First-principles data

t-HfO2, under biaxial strain of +1% in the (110) plane
functional: WC
volume: 11.1 Å³ per atom
measured: unstrained HfO2 (P21/c): volume 11.53 Å³/atom (diffraction)